Formula, Space group, Case, experimental value, Functional, Remark, Volume [Å³ per atom]
In7Pd3, Im-3m, -, -, PET-OMat-S (machine-learned potential), -, 22.3
CNORb, R3m, -, -, GGA-PBEsol, -, 22.7
C5H5N3O, P-1, at 2 GPa, "C5H5N3O (P-1) at ambient pressure: volume = 9.62 Å³/atom (122 K, diffraction)", HSE06+D3(BJ), -, 8.5
CoPd3, P63/mmc, -, -, EAM (force field), -, 14.0
Ca3Ga2O6, I4/mmm, +2% uniaxial strain along [100], -, GGA-PBEsol, -, 12.2
C6Ge2Si3Sn, P1, -, -, HSEsol, -, 11.9
Bi2PS2, C2/m, -, -, MACE-MPA-0 (machine-learned potential), -, 26.2
CdHg3MgTe5, R3m, at 4.5 GPa, -, SevenNet-l3i5+D3(BJ) (machine-learned potential), -, 31.6
CdSeSi, P3m1, at 1 GPa, -, r²SCAN, -, 21.1
Au3CoZr2, P4mm, -, -, MACE-MPA-0 (machine-learned potential), -, 18.0
GeNS3, R-3, -, -, r2SCAN+rVV10, -, 17.5
Lu2SiSe, R-3m, -, -, r2SCAN-L, -, 23.1
Sr4CuAuAs2, P4/mmm, -, -, r²SCAN, -, 27.2
TaCo3, Pmmn, -, TaCo3 (Pm-3m): volume = 12.36 Å³/atom (diffraction), HISS, -, 13.3
C5PbSi4, Cm, -, -, GGA-PBEsol, -, 11.6
Ca2NiSi3, P-62m, -, -, r²SCAN, -, 19.6
Cl2Ti, Fmm2, -0.5% biaxial strain in the (010) plane, -, rVV10, -, 19.6
BaO6SrZr2, Amm2, +2% biaxial strain in the (100) plane, -, rigid-ion Morse (force field), doubtful, 15.1
ZrCo4Al5, P4/mmm, -, -, r²SCAN, -, 12.7
CsNbO4Rb2, I-42m, -, -, PBE0, -, 25.3
AgNi2Sn4, R-3m, -, -, optPBE-vdW, -, 20.9
BiO6SbY2, R3, -, -, GGA-PBEsol, -, 15.9
NO3Sr2Ta, Immm, at 2 GPa, -, r²SCAN, -, 14.6
CaSe3Sr2, Cmcm, -, -, HSE, -, 29.5